C6H10N22O4 (P-1): theory against experiment

### Highest zone-center phonon (calculated without LO-TO splitting)
| source | value | notes |
|---|---|---|
| PET-OMAD-S+D3(BJ) (machine-learned potential) | 3431 cm⁻¹ | calculated |
| r2SCAN+D3(BJ) | 3589 cm⁻¹ | calculated |
| rVV10 | 3459 cm⁻¹ | calculated |
| HSE06+D3(BJ) | 3638 cm⁻¹ | calculated |
| expt. | 3417 cm⁻¹ | infrared |

### Volume
| source | value | notes |
|---|---|---|
| r2SCAN+D3(BJ) | 9.895 Å³/atom | calculated |
| rVV10 | 9.986 Å³/atom | calculated |
| PET-OMAD-S+D3(BJ) (machine-learned potential) | 9.896 Å³/atom | calculated |
| HSE06+D3(BJ) | 10.18 Å³/atom | calculated |
| LDA | 9.429 Å³/atom | calculated |
| expt. | 10.11 Å³/atom | 173 K, diffraction |